1. BaTaS₃ (P6₃/mmc), (10-10) surface, 17.7 Å thick: PBEsol near-Fermi-level density of states (DOS, window half-width ≈ 0.2 eV) 0.302 states/eV per atom
2. InGa₅P₃As₃ (Cm): PET-MAD-S 1.6+D3(BJ) (machine-learned potential) bulk modulus K 70 GPa
3. NaZnP (P4/nmm), (100) surface, 12.0 Å thick: HSEsol calculated E_gap 1.47 eV
4. PdPt3 (Pm-3m), (111) surface, 9.1 Å film: LDA (VWN) (remark: doubtful: it includes the strain energy of another functional's geometry) surface energy 2.08 J/m^2
5. rutile iridium oxide, (100) surface, 9.0 Å thick: PBEsol E_vac − EF 6.35 eV
6. β-silicon nitride, (0001) surface, 5.8 Å thick: RPBE calculated smallest direct gap 2.377 eV [measured: bulk Si3N4 (γ, spinel, Fd-3m): band gap 5.05 eV]
7. HfO2 (P42/nmc), (100) surface, 3.5 Å film: PBE electron affinity (EA) 2.19 eV [measured: HfO2 (phase not stated): electron affinity 2.7 eV]
8. NbMoS₄ (Cm), free-standing 2D crystal, 2 ML: PBE near-Fermi-level density of states (DOS, window half-width ≈ 0.2 eV) 0.491 states/eV per atom
9. ordered Si₀.₇₅Ge₀.₂₅ (P-4m2): GFN1-xTB (tight binding) average volume per atom 22.6 Å³ per atom
10. ZrSiS (P4/nmm), O substituting for S, 1 in 8: PBEsol ΔE_sub -0.89 eV
11. pyrite-type gold diantimonide, As_Sb center, 1 in every 16 substituted: PBE ΔE_sub 0.21 eV
12. RuOs (C2/m): PBE near-Fermi-level density of states (DOS, window half-width ≈ 0.4 eV) 0.734 states/eV per atom, ħω_p (directional average) 7.978 eV, mean ρ0 × λ over crystal directions 5.549 10⁻¹⁶ Ω m², alloy formation energy referenced to the P63/mmc phases of osmium and ruthenium -8.518 meV per atom
13. Li₆CuAl (P-6m2), Ag_Li center (site 1 of 2), doped with 5.56% silver: MS2 near-Fermi-level density of states (DOS, window half-width ≈ 0.4 eV) 0.357 states/eV per atom
14. LiSr2CoN2 (P42/mnm): mBJ maximum site-projected spin moment 1.728 Bohr magnetons
15. InAlS₃ (R32): MACE-MPA-0 (machine-learned potential) C44 24.95 GPa, largest normal-mode wavenumber at the simulation cell's Brillouin-zone center 337.5 1/cm, νH 0.339, polycrystalline longitudinal sound velocity 5.573 km s⁻¹, vt (polycrystal) 2.750 km s⁻¹, Debye temperature (elastic) 338.4 K
16. NbVC (P3m1), (11-20) surface, 6.1 Å film: PBE E_vac − EF 3.39 eV
17. PbGeSSe (Pmn2₁), (100) surface, 10.2 Å thick: LDA electron affinity (EA) 4.32 eV
18. Mg₃ScAg₄ (Im-3m): PBEsol (remark: doubtful: it includes the strain energy of another functional's geometry) mixing enthalpy with respect to Pm-3m ScAg and Pm-3m MgAg 48.86 meV per atom
19. GaAl3N4 (P-43m): PBEsol average volume per atom 10.7 Å³ per atom
20. B6P5As (Cm), neutral P vacancy (site 4 of 5), 36-atom cell, from the pure elements: MACE-MPA-0+D3(BJ) (machine-learned potential) defect formation enthalpy ΔHf 4.38 eV
21. ordered Cd₀.₅Zn₀.₅S (P3m1), (11-20) surface, 3.9 Å thick: PBE electron affinity (EA) 3.63 eV
22. 3C-SiC (F-43m), (110) surface, 7.7 Å film, hydrogen-capped: r2SCAN ionization potential 5.33 eV
23. Al2GaN3 (P3m1), Mg substituting for Al (site 1 of 4), 1 in 16: r2SCAN+rVV10 (remark: doubtful: the moment doesn't fit the electron count, so bands are partly filled on this k-mesh) M_tot per cell 0.723 Bohr magnetons, maximum site-projected spin moment 0.133 Bohr magnetons
24. Cd₂AsBr (R3m), free-standing 2D crystal, thickness 1 layer: PBE+D3(BJ) average nearest-neighbor distance 2.649 Å, vertical distance between the top and bottom atoms 3.863 Å, unit-cell edge length a 4.461 Å
25. indium phosphide (InP), (10-10)-oriented film, approximately 10 Å thick, with Sb on the outermost P sites: PBEsol E_vac − EF 4.81 eV
26. TaW (Cmmm), Mo_W center, doped with 12.5% molybdenum: PBE near-Fermi-level density of states (DOS, window half-width ≈ 0.4 eV) 0.726 states/eV per atom
27. Si₂GeN₄ (P2₁/m): PET-OMat-S+D3(BJ) (machine-learned potential) G_VRH 101.6 GPa, isotropic Young's modulus in the Voigt–Reuss–Hill (VRH) scheme 263.6 GPa, mixing enthalpy with respect to P63/m Ge₃N₄ and P63/m Si₃N₄ 8.419 meV per atom
28. Rb2Se3 (Cmc21): PBEsol unit-cell edge length a 7.580 Å, cell parameter along the b axis 10.96 Å, c-axis lattice parameter 7.691 Å, crystal density 4.239 g/cc, average nearest-neighbor distance 2.802 Å, minimum interatomic distance 2.411 Å [measured: a = 7.856, b = 10.858, c = 7.977 Å (diffraction, on the paper's own axes)]
29. NiPt, (110)-oriented film, ~12 Å thick ({100} of the parent cubic lattice): PBEsol magnetic moment 0.57 μ_B/atom
30. tungsten sulfoselenide (WSeS) (C2/m), free-standing 2D crystal, 4 ML: r2SCAN+D3(BJ) electron affinity (EA) 3.89 eV
31. LuLa (P-6m2), (11-20) surface, 10.6 Å thick: revPBE+D3(BJ) near-Fermi-level density of states (DOS, window half-width ≈ 0.2 eV) 1.608 states/eV per atom
32. BiVSe₄ (P2/m): LDA (remark: doubtful: the cell's symmetry or starting geometry may have kept it from a lower structure) near-Fermi-level density of states (DOS, window half-width ≈ 0.2 eV) 0.491 states/eV per atom, maximum site-projected spin moment 0.001 Bohr magnetons, spin polarisation near the Fermi level 29.28 %